DFT results

Compound; Space group; Case; Functional; Result; experiment
tetragonal Mn3 O4; No. 141; double counting: following, kelvin: 600; PBEsol+DMFT at 600 K, paramagnetic; "Eg (DMFT, paramagnetic) 2.4 eV; largest screened local moment along one axis from paramagnetic DMFT 4.8 Bohr magnetons; largest DMFT instantaneous local moment m_inst along the spin quantisation axis 4.83 Bohr magnetons"; -
monoclinic Co1 Li4 O6 Ti1; No. 10; double counting: following, kelvin: 600; PBEsol+DMFT at 600 K, paramagnetic; "Eg (DMFT, paramagnetic) 0.4 eV; largest screened local moment along one axis from paramagnetic DMFT 1.0 Bohr magnetons; largest DMFT instantaneous local moment m_inst along the spin quantisation axis 1.55 Bohr magnetons"; -
Ca3ZnCoO6; R-3c; double counting: following, kelvin: 600; PBEsol+DMFT at 600 K, paramagnetic; "Eg (DMFT, paramagnetic) 0.6 eV; largest screened local moment along one axis from paramagnetic DMFT 1.0 Bohr magnetons; largest DMFT instantaneous local moment m_inst along the spin quantisation axis 1.54 Bohr magnetons"; -
Na2NiIO6; P1; double counting: following, kelvin: 600; PBEsol+DMFT at 600 K, paramagnetic; "Eg (DMFT, paramagnetic) 0.4 eV; largest screened local moment along one axis from paramagnetic DMFT 1.0 Bohr magnetons; largest DMFT instantaneous local moment m_inst along the spin quantisation axis 1.35 Bohr magnetons"; -
rhombohedral CrCl₃; -; double counting: following, kelvin: 600; PBEsol+DMFT at 600 K, paramagnetic; "Eg (DMFT, paramagnetic) 1.8 eV; largest screened local moment along one axis from paramagnetic DMFT 3.0 Bohr magnetons; largest DMFT instantaneous local moment m_inst along the spin quantisation axis 3.21 Bohr magnetons"; CrCl3 (R-3): optical gap 1.76 eV (single crystal, low-temperature absorbance)
monoclinic Ba1 Fe1 O6 Te1; No. 5; double counting: following, kelvin: 600; PBEsol+DMFT at 600 K, paramagnetic; "Eg (DMFT, paramagnetic) 0.8 eV; largest screened local moment along one axis from paramagnetic DMFT 3.9 Bohr magnetons; largest DMFT instantaneous local moment m_inst along the spin quantisation axis 3.99 Bohr magnetons"; -
orthorhombic Fe3 O4; No. 74; double counting: following, kelvin: 600; PBEsol+DMFT at 600 K, paramagnetic; "Eg (DMFT, paramagnetic) 3.5 eV; largest screened local moment along one axis from paramagnetic DMFT 4.8 Bohr magnetons"; -
orthorhombic Ca2 Co1 O5 V1; No. 46; double counting: following, kelvin: 600; PBEsol+DMFT at 600 K, paramagnetic; "Eg (DMFT, paramagnetic) 0.3 eV; largest screened local moment along one axis from paramagnetic DMFT 2.8 Bohr magnetons; largest DMFT instantaneous local moment m_inst along the spin quantisation axis 2.87 Bohr magnetons"; -
tetragonal Cs1 Fe1 Nb1 Se4; No. 82; double counting: following, kelvin: 600; PBEsol+DMFT at 600 K, paramagnetic; "Eg (DMFT, paramagnetic) 1.1 eV; largest screened local moment along one axis from paramagnetic DMFT 3.7 Bohr magnetons; largest DMFT instantaneous local moment m_inst along the spin quantisation axis 3.81 Bohr magnetons"; -
ZnCr2O4; Fd-3m; double counting: following, kelvin: 600; PBEsol+DMFT at 600 K, paramagnetic; "Eg (DMFT, paramagnetic) 3.0 eV; largest screened local moment along one axis from paramagnetic DMFT 2.9 Bohr magnetons; largest DMFT instantaneous local moment m_inst along the spin quantisation axis 3.05 Bohr magnetons"; -
orthorhombic Hf2 Mn1 O6 Sr1; No. 26; double counting: following, kelvin: 600; PBEsol+DMFT at 600 K, paramagnetic; "Eg (DMFT, paramagnetic) 5.3 eV; largest screened local moment along one axis from paramagnetic DMFT 4.9 Bohr magnetons; largest DMFT instantaneous local moment m_inst along the spin quantisation axis 4.88 Bohr magnetons"; -
monoclinic Li1 Ni1 O2; No. 14; double counting: following, kelvin: 600; PBEsol+DMFT at 600 K, paramagnetic; "Eg (DMFT, paramagnetic) 0.0 eV; largest screened local moment along one axis from paramagnetic DMFT 1.0 Bohr magnetons; largest DMFT instantaneous local moment m_inst along the spin quantisation axis 1.36 Bohr magnetons"; Li1 Ni1 O2 (R-3m): band gap 0.4 eV (powder)
orthorhombic Mn2 O3; No. 73; double counting: following, kelvin: 600; PBEsol+DMFT at 600 K, paramagnetic; "Eg (DMFT, paramagnetic) 1.2 eV; largest screened local moment along one axis from paramagnetic DMFT 3.9 Bohr magnetons; largest DMFT instantaneous local moment m_inst along the spin quantisation axis 4.00 Bohr magnetons"; Mn2 O3 (ζ, perovskite, P-1): band gap 0.45 eV (direct)
monoclinic Co1 La2 Mg1 O6; No. 14; double counting: following, kelvin: 600; PBEsol+DMFT at 600 K, paramagnetic; "Eg (DMFT, paramagnetic) 0.6 eV; largest screened local moment along one axis from paramagnetic DMFT 1.0 Bohr magnetons; largest DMFT instantaneous local moment m_inst along the spin quantisation axis 1.54 Bohr magnetons"; -
K2CoFeO4; I-4; double counting: following, kelvin: 600; PBEsol+DMFT at 600 K, paramagnetic; "Eg (DMFT, paramagnetic) 2.8 eV; largest screened local moment along one axis from paramagnetic DMFT 4.6 Bohr magnetons; largest DMFT instantaneous local moment m_inst along the spin quantisation axis 4.62 Bohr magnetons"; -
Cr2Si2O7; C2/m; double counting: following, kelvin: 600; PBEsol+DMFT at 600 K, paramagnetic; "Eg (DMFT, paramagnetic) 2.8 eV; largest screened local moment along one axis from paramagnetic DMFT 3.0 Bohr magnetons; largest DMFT instantaneous local moment m_inst along the spin quantisation axis 3.08 Bohr magnetons"; -